Computed values

With r2SCAN meta-GGA, we obtain for VNb3Ti2N6 [Cm, #8] an electronic DOS in a window of about ±0.4 eV centered on the Fermi energy of 0.384 states/eV per atom, a DOS spin polarization near EF of -12.05 % and a maximum site-projected spin moment of 1.316 Bohr magnetons.
Calculations on NiCoRu [P3m1, #156] with MACE-MPA-0 (machine-learned potential) yield a GH of 124.5 GPa, a polycrystalline Young's modulus (Hill) of 315.9 GPa, an elastic modulus C11 of 435.1 GPa, an elastic modulus C12 of 163.2 GPa, an elastic modulus C13 of 117.4 GPa and an elastic modulus C33 of 394.6 GPa.
With r²SCAN+SOC, we obtain for a sheet of MoReS4 (+2% biaxial strain in its plane) an electron work function of 4.49 eV.
Calculations on TiTaAl2 [Pmmm] (at 3 GPa) with WC yield an electronic DOS in a window of about ±0.2 eV centered on the Fermi energy of 0.636 states/eV per atom.
Calculations on ordered In0.875Al0.125P [P-42m, #111] with r2SCAN meta-GGA yield a calculated energy gap of 1.35 eV.
Calculations on cubic double perovskite BiNaCs2I6 (+0.75% biaxial strain in the (111) plane) with DFT (PBE) yield a calculated smallest direct gap of 2.350 eV.
When unstrained ZnO (P63mc) is measured, the highest zone-centre phonon is 551.7 cm⁻¹ (single crystal, 10 K, inelastic neutron scattering). Calculations on ZnO [F-43m] (-2% biaxial strain in the (111) plane) with Tersoff (force field) (remark: without LO-TO splitting) yield a highest phonon wavenumber at q = 0 (without LO–TO splitting) of 677 cm⁻¹.
In the lab, CuAl (C2/m) shows a formation enthalpy of -9.8 kcal/mol (298 K). With revTPSS, we obtain for η2-CuAl [C2/m, #12] (remark: doubtful: it includes the strain energy of another functional's geometry) an enthalpy of formation of -0.20 eV/atom.